DFT results

When the (100) surface of BeHgSi2Sb4 [I-4] is calculated with DFT-r2SCAN, the surface formation energy is 0.46 J m-2.
When Rb2Sn2O3 [R-3m] is calculated with r2SCAN+rVV10, the bulk modulus is 33 GPa.
When the (113) surface of SrAu2Al2 [P4/nmm] is calculated with DFT-r2SCAN, the surface formation energy is 1.01 J m-2.
We ran DFT-r2SCAN on Zr3Ga3C [Fd-3m] and found that its average volume per atom is 16.7 Å³ per atom.
We ran DFT-r2SCAN on ordered AgIn0.5Ga0.5Te2 [I-4] and found that its G-modulus is 16 GPa and its modulus of elasticity in tension is 42 GPa.
We ran DFT-r2SCAN on LiBaBO3 [P21/c] and found that its G-modulus is 35 GPa and its modulus of elasticity in tension is 91 GPa.
We ran DFT-PBEsol on SrTi2As2O [P4/mmm] and found that its G-modulus is 32 GPa and its modulus of elasticity in tension is 86 GPa.
We ran r2SCAN0 on Sr12Al14O33 [I-4] and found that its average volume per atom is 15.6 Å³ per atom.
When Sb8Te9 [R-3m] is calculated with r2SCAN+D4, the average volume per atom is 32.8 Å³ per atom. Experiment gives it a volume of 31.85 Å³/atom (293 K, diffraction).
We ran r2SCAN+rVV10 on V5GaC2 [P63/mmc] and found that its width of the energy window where the principal components of Re ε differ in sign is 0.00 eV, its C* value in CIELAB colour space is 5, its CIELAB L* is 78, its redness (a*) is 1, its CIE 1976 colour parameter b* is 5 and its smallest eigenvalue of the plasma frequency tensor is 1.02 eV.
We ran G0W0 with the Bethe-Salpeter equation (from r2SCAN) on La3TbO6 [R-3] (remark: 4f levels left out) and found that its theoretical G0W0+BSE optical gap is 5.65 eV, its lowest direct exciton energy (G0W0+BSE) is 5.65 eV and its theoretical binding energy of the exciton associated with the optical gap is 0.40 eV.
When ordered Cd0.25Zn0.75S [Pmn21] (temperature: 600, bands: hse06, carriers: holes, doping: 19) is calculated with phonons at Γ and the response to a field (r2SCAN), the static permittivity entered in the AMSET transport calculation is 8.7 and the ħω_po is 40 meV.
When the (110) surface of BeAl2S4 [I-42m] is calculated with DFT-r2SCAN, the surface formation energy is 0.65 J m-2.
When TiP [Fm-3m] is calculated with DFT-r2SCAN, the root-mean-square band velocity at EF is 5.59 10⁵ m/s, the ωp (E ∥ a) is 5.80 eV, the b-axis plasma energy ħω_p is 5.80 eV and the plasma energy along the c direction is 5.80 eV.
We ran DFT-r2SCAN on CsCl-type TiAl(211) and found that its work function is 3.75 eV.
When TlY5Te4(001) [I4/m] is calculated with DFT-r2SCAN, the work function is 3.15 eV.
We ran r2SCAN+U on Ni2GaSbO6 [R3] and found that its E_f is -1.62 eV per atom.
When Tm3InO [Pm-3m] is calculated with r2SCAN+rVV10, the average volume per atom is 20.0 Å³ per atom.
When double perovskite Sr2AlTaO6 [Fm-3m] is calculated with DFT-r2SCAN, the r2SCAN-calculated ε_inf is 4.02.
We ran r2SCAN+rVV10 on BiInTe [P-3m1] and found that its total magnetic moment per atom is 0.00 μB per atom.
When W2CuAl5 [P4/mmm] is calculated with the Boltzmann equation for a metal (r2SCAN, scaled by Ziman's formula, with PBEsol's spin-orbit correction), the Ziman resistivity ρe-ph at T = 77 K is 3.02 uOhm cm.
When Sc4CP2 [R-3m] is calculated with DFT-r2SCAN, the T_vis (daylight, 10 nm thick film) is 37 %, the plasmonic quality factor −ε1/ε2 at 633 nm is 0.00, the power reflection coefficient at 633 nm is 42 %, the difference in reflectivity between polarization directions at a wavelength of 633 nm is 5 points, the avg. imaginary dielectric constant from band-to-band transitions (800–2500 nm) is 21.2 and the average 700–1350 nm optical absorption per particle volume for a small spherical nanoparticle in water is 5.3 μm² per μm³.
When orthorhombic K3SbS4 is calculated with a fit to the RPA's screening (on r2SCAN's bands), the inverse screening length is 1.20 Å⁻¹.
We ran r2SCAN+rVV10 on CuZn3InS5 [C2221] and found that its average volume per atom is 20.0 Å³ per atom.
We ran DFT-r2SCAN on Hf3OsCu2(0001) [P-3m1] and found that its surface formation energy is 1.92 J m-2.
When La7Se8 [Fm-3m] is calculated with phonons alone in r2SCAN, at 300 K, the mean free path of conduction electrons at room temperature with the r2SCAN meta-GGA is 6.3 nm.
We ran r2SCAN+rVV10 on LiGeSbTe3(11-20) [P3m1] and found that its surface formation energy is 0.47 J m-2.
We ran QSGW on CsNbSBr4 [C2] and found that its theoretical energy gap is 4.47 eV.
When Co3Ni8 [C2/m] is calculated with DFT-r2SCAN, the theoretical energy gap is 0.00 eV.
When BaSiN2 [Cmce] (temperature: 300, mass of: Ba, mass: 40.0) is calculated with Boltzmann equation in r2SCAN, with Ba's mass set to 40, the average lattice thermal conductivity at room temperature (BTE, r2SCAN) with the atomic mass of one element changed is 9.52 W/m·K, the lattice thermal conductivity along the most conductive direction at room temperature (BTE, r2SCAN, atomic mass of one element changed) is 12.09 W/m·K, the lattice thermal conductivity along the least conductive direction at room temperature (BTE, r2SCAN, one element's atomic mass modified) is 5.52 W/m·K, the r2SCAN-BTE phonon thermal conductivity anisotropy factor (highest/lowest direction) at room temperature after changing the atomic mass of one element is 2.19, the r2SCAN BTE isotope-pure κph at room temperature, averaged over directions, with one element assigned a different mass is 9.57 W/m·K and the mean fractional linewidth ⟨Γ/ω⟩ at room temperature from the phonon BTE (r2SCAN, one element assigned a different mass) is 1.14 %.
When Zr3SnN [Cmcm] is calculated with DFT-r2SCAN, the bulk modulus is 144 GPa.
We ran HSE06, on the structure from r2SCAN+U on Ba2V3O9 [P21] and found that its clamped-ion dielectric permittivity ε(∞) is 3.61.